Calculated properties

DFT (r2SCAN) gives AgPd₂Zn (P4/mmm) (P4/mmm before relaxation) an electronic DOS in a window of about ±0.2 eV centered on the Fermi energy of 0.232 states/eV per atom, a G_VRH of 46.23 GPa, a Young's modulus (Voigt–Reuss–Hill average) of 125.4 GPa, a total energy with respect to the Fm3̄m structure of -59.55 meV/atom, an isotropic Poisson ratio (VRH) of 0.356 and a longitudinal acoustic velocity (polycrystalline average) of 4.396 km s⁻¹.
vdW-DF2 gives CeSeF (P4/nmm) an electronic DOS in a window of about ±0.2 eV centered on the Fermi energy of 1.827 states/eV per atom, a spin polarization near the Fermi level of 100 % and a max. atomic spin moment m_s of 0.989 μ_B.
DFT (PBEsol) gives PbRh2S6 (P-31m) an electronic DOS in a window of about ±0.2 eV centered on the Fermi energy of 0.522 states/eV per atom, a G_VRH of 30.22 GPa, a Young's modulus (Voigt–Reuss–Hill average) of 81.51 GPa, a second-order elastic constant C11 of 148.0 GPa, a second-order elastic constant C12 of 96.21 GPa and a second-order elastic constant C13 of 61.19 GPa.
Experiment gives Co (cubic close-packed (fcc), nanocrystalline, Fm-3m) an ordered moment of 1.8 μB (film, 21.6 nm, for Co, 300 K, SQUID magnetometry). DFT (PBEsol) gives Co (Fm-3m) an electronic DOS in a window of about ±0.2 eV centered on the Fermi energy of 1.139 states/eV per atom, an average electron speed at the Fermi level of 3.754 10⁵ m/s, a spin polarization near the Fermi level of -74.18 % and a max. atomic spin moment m_s of 1.630 μ_B.
hybrid DFT (HSE06) predicts that Y₅AgIn₄ (P4/mmm) has an electronic DOS in a window of about ±0.2 eV centered on the Fermi energy of 0.348 states/eV per atom.
SCAN predicts that Au₂Ge (Fm3̄m) (same cell size and shape as Au₂Si) has an electronic DOS in a window of about ±0.2 eV centered on the Fermi energy of 0.338 states/eV per atom and an average electron speed at the Fermi level of 12.21 10⁵ m/s.
DFT-LDA predicts that BaIrF6 (R-3m) has an electronic DOS in a window of about ±0.2 eV centered on the Fermi energy of 0.932 states/eV per atom, a spin polarization near the Fermi level of -93.75 % and a max. atomic spin moment m_s of 0.649 μ_B.
DFT (PBEsol) gives CoNi₄Cu₃ (P2/m) an electronic DOS in a window of about ±0.2 eV centered on the Fermi energy of 1.128 states/eV per atom, a spin polarization near the Fermi level of -59.66 % and a max. atomic spin moment m_s of 1.739 μ_B.